According to r2SCAN+D3(BJ), NaAgCdSiS2Se2 (P1, #1) has an atomic volume of 24 A^3/atom.

At the Tersoff (force field) level, beryllium oxide (BeO) (P4_2/mnm, #136) shows an atomic volume of 8 A^3/atom. Measurements on it find a volume of 6.97 Å³/atom (diffraction).

According to DFT-LDA, Ga2SbBi (P-4m2, #115) has an atomic volume of 29 A^3/atom.

According to DFT (PBEsol), Y3NbRu4 (P4/mmm, #123) has an atomic volume of 18 A^3/atom.

At the DFT (PBEsol) level, CaYPS (R3m, #160) shows an atomic volume of 22 A^3/atom.

At the DFT (PBEsol) level, SrAl2Te4 (I422, #97) shows an atomic volume of 32 A^3/atom.

At the r2SCAN+SOC level, ordered BaS0.25Se0.75 (Cmmm, #65) (biaxially strained by -2.4% in the (100) plane) shows an atomic volume of 35 A^3/atom.

According to CHGNet 0.3.0 (machine-learned potential), CrTiSi3C5 (P3m1) (+1% biaxial strain in the (0001) plane) has an atomic volume of 11 A^3/atom.

At the DFT (PBEsol) level, ordered BiTe0.5S1.5 (P1, #1) shows an atomic volume of 29 A^3/atom.

At the SevenNet-l3i5 (machine-learned potential) level, LaCu2Ag3 (P6/mmm, #191) shows an atomic volume of 20 A^3/atom.

According to r2SCAN meta-GGA, ordered Ba0.5Sr0.5AgZn (P-3m1, #164) has an atomic volume of 27 A^3/atom.

According to HSE06 hybrid DFT, ordered Sn0.5Si0.5 (Cm, #8) has an atomic volume of 27 A^3/atom.